## HfO6SnZn2 [#146], at 4 GPa
r²SCAN results
volume per atom: 11.2 Å3/atom

## cubic CsSnI3 [Pm-3m]
GGA-PBEsol results
volume per atom: 46.7 Å3/atom
experiment: CsSnI3 (Pnma): volume = 43.59 Å³/atom (300 K, diffraction)

## C7Sn [Cm]
r²SCAN results
volume per atom: 10.5 Å3/atom

## Ru2GeSi [P21]
MACE-MPA-0 (machine-learned potential) results
volume per atom: 13.9 Å3/atom

## tellurium-I
MACE-MPA-0 (machine-learned potential) results
remark: doubtful: it relaxed to a cell whose proportions differ from the given one's by over 8%
volume per atom: 32.6 Å3/atom
experiment: volume = 33.99 Å³/atom (diffraction)

## Ag2Nb [#139], at 9 GPa
GGA-PBEsol results
volume per atom: 15.9 Å3/atom

## As3Bi2Br3Sb2 [#8], -2.4% uniaxial strain along [010]
PBE+D3(BJ) results
volume per atom: 28.1 Å3/atom

## elemental sulfur (S) [#154], -1.5% uniaxial strain along [1-100]
PET-MAD-S 1.6+D3(BJ) (machine-learned potential) results
volume per atom: 24.9 Å3/atom
experiment: unstrained S (Fddd): volume = 26.15 Å³/atom (293 K, diffraction)